Computed values

## MgMnIn4S8 (R3m)
PBEsol results
remark: not the ground state
lattice constant a: 7.610 Å
lattice constant c: 18.37 Å

## K2PdSSe (Cm, no. 8)
MACE-MPA-0+D3(BJ) (machine-learned potential) results
volume: 25 Å³ per atom

## LaAlTaNbO8 (P2, no. 3)
HSE06 results
remark: doubtful
hole mass (harmonic mean over directions): 1.230 m_e

## Ti4CO (I41md, no. 109)
SOGGA results
theoretical band gap: 0.0 eV

## CaAuBi2 (P4/nmm, no. 129), (1 0 0) surface, 11.7 Å thin film
r2SCAN+SOC results
density of states within about 0.2 eV of the Fermi level: 0.511 states/eV per atom

## Mn2Au3Al (P4mm, no. 99), Pt dopant on an Au site (Pt_{Au}) (next to 4 Al, 1 Au and 5 Mn), site fraction 1/12
PBEsol results
substitution energy: -1.0 eV

## ordered In4.5Ga0.5Sn (Pmmm, no. 47)
PBEsol results
remark: doubtful: the k-mesh, or the interpolation on it, may be too coarse
density of states within about 0.4 eV of the Fermi level: 0.398 states/eV per atom

## CoB (Pnma, no. 62)
HSE06 results
energy of formation: -0.1 eV per atom

## ScFeSi (P4/nmm, no. 129), neutral vacant Si site (Va_{Si}), 24-atom cell, μi = μi(pure element)
r2SCAN results
remark: doubtful
defect formation energy: 3.1 eV

## Ti2NAs (P63/mmc, no. 194), Pb dopant on a Ti site (Pb_{Ti}), site fraction 1/16
vdW-DF-cx results
density of states within about 0.4 eV of the Fermi level: 0.451 states/eV per atom

## Ba2Pd6CuP (R-3m), (11-20) surface, 6.8 Å film
PBEsol results
work function: 3.5 eV

## Hf2Pd (Fd-3m, no. 227), neutral interstitial N atom (N_{i}), 24-atom supercell, Hf-rich conditions
HSE06 results
remark: doubtful: it includes the strain energy of another functional's geometry
defect formation energy: -4.3 eV

## SrMnBi2 (C2, no. 5), neutral vacant Mn site (Va_{Mn}) (site 1 of 2), 32-atom cell, μi = μi(pure element)
r2SCAN results
remark: doubtful: it includes the strain energy of another functional's geometry
defect formation energy: 0.8 eV

## Ag3LaGa2O6 (C2/m, no. 12)
HSE06 results
density: 6.881 g/cm³
mean distance to the nearest neighbour: 2.071 Å
lattice constant a: 5.580 Å
lattice constant b: 9.685 Å
lattice constant c: 6.494 Å
β of the conventional cell: 106.3 °

## SrInSn4 (Immm, no. 71), (0 1 0) surface, 14.0 Å thin film
PBEsol results
density of states within about 0.2 eV of the Fermi level: 0.464 states/eV per atom

## MgCd3PdPtCu6 (R3m)
r2SCAN results
energy of formation: -0.2 eV per atom

## Sc2PdAg (Fm-3m, no. 225), neutral Sc-on-Pd antisite (Sc_{Pd}), 32-atom cell, μi = μi(pure element)
PBEsol results
defect formation energy: 2.4 eV

## YBiO2F2 (P-4m2)
mBJ results
theoretical widest gap near the Fermi level: 3.456 eV
theoretical gap between filled and empty levels: 3.456 eV

## Zr6CN2 (P-31m, no. 162), neutral vacant N site (Va_{N}), 27 atoms/cell
r2SCAN+D3(BJ) results
density of states within about 0.4 eV of the Fermi level: 0.771 states/eV per atom

## YMoN3 (Cmcm, no. 63)
r2SCAN+rVV10 results
remark: doubtful: it includes the strain energy of another functional's geometry
energy of formation: -1.2 eV per atom

## Sn2Si4C3Ge3 (P1, no. 1), neutral Si-on-Sn antisite (Si_{Sn}) (next to 1 C), 24 atoms/cell
r2SCAN+SOC results
density of states within about 0.4 eV of the Fermi level: 0.138 states/eV per atom

## KNa2VO4 (I-42m, no. 121), (1 0 0) surface, 14.3 Å thin film
PET-OMat-S+D3(BJ) (machine-learned potential) results
surface energy: 0.7 J/m²

## clinoenstatite-type MgGeO3, Ni dopant on a Mg site (Ni_{Mg}) (site 1 of 2), site fraction 1/8
PBEsol+SOC results
net spin moment of the cell: 1.998 μB
largest spin moment on one atom: 1.563 μB
largest orbital moment on one atom, in size: 0.137 μB

## TcCl3 (C2/m), neutral Cl interstitial, 32-atom cell
rVV10 results
density of states within about 0.4 eV of the Fermi level: 0.718 states/eV per atom

## TaMoRh3Co3 (P-6m2, no. 187), neutral Mo-on-Co antisite (Mo_{Co}), 24 atoms/cell
mTASK results
remark: doubtful
density of states within about 0.4 eV of the Fermi level: 0.698 states/eV per atom
spin polarisation near the Fermi level: -35.78 %
net spin moment of the cell: 10.94 μB
largest spin moment on one atom: 1.812 μB

## Ta2NbV3N6 (P-6, no. 174), neutral vacant vanadium site (Va_{V}) (3-fold site), 36 atoms/cell
PBEsol results
density of states within about 0.4 eV of the Fermi level: 0.280 states/eV per atom

## ordered Mg0.5Hg0.5I, slab model of the (11-20) surface, with a thickness of about 8 Å, orientation given in the ordered crystal's own axes
HISS results
theoretical band gap: 2.4 eV

## CuSiO3 (Pmma, no. 51), Nb dopant on a Si site (Nb_{Si}), with 25% niobium
optB88-vdW+U results
remark: not the ground state
theoretical widest gap near the Fermi level: 1.258 eV
theoretical gap between filled and empty levels: 0.000 eV
measured: undoped CuSiO3 (dehydrated dioptase, R-3): band gap = 3.52 eV (powder, 300 K, UV-VIS reflectance)

## Sr2CaMoO6 (P21/c), V substituting for Mo, 1 in 4
r2SCAN results
lattice constant a: 5.732 Å
lattice constant b: 5.860 Å
lattice constant c: 9.953 Å
mean distance from the doped site to its 6 nearest neighbours: 1.879 Å
change in volume per atom: -0.743 %

## BaZnAlSi2 (I-4m2, no. 119), (1 0 0) surface, 6.7 Å thin film
LDA results
remark: doubtful: it includes the strain energy of another functional's geometry
surface energy: 0.9 J/m²

## FePt2Ni8 (C2/m, no. 12), (1 0 0) surface, 6.2 Å thin film
PBEsol results
net moment: 0.9 μB per atom

## ordered Pb5MgTe2.5Se3S0.5 (I4mm, no. 107)
r2SCAN results
hole mass (harmonic mean over directions): 0.122 m_e